Calculated properties

When orthorhombic CoMnSc in #74 is calculated with r2SCAN, the atomic volume is 15 Å³/atom. When trigonal Ga2VTi3C2 in #156 is calculated with r2SCAN, the atomic volume is 13 Å³/atom. When RbNiNpS4 in P21/m is calculated with r2SCAN, the atomic volume is 24 Å³/atom. We ran r2SCAN on tetragonal RuFe2Mn in #139 and found that its atomic volume is 13 Å³/atom. When triclinic C10H10Cl6OZr in #2 is calculated with r²SCAN+rVV10, the atomic volume is 14 Å³/atom. When trigonal stannous fluoride in #164 is calculated with r²SCAN+rVV10, the atomic volume is 18 Å³/atom. As measured, SnF2 (P212121) has a volume of 18.11 Å³/atom (diffraction). When BaCoAs2 in Fmm2 is calculated with r2SCAN, the atomic volume is 23 Å³/atom. When LaNiRhGaSn in P4/nmm is calculated with r2SCAN, the atomic volume is 20 Å³/atom.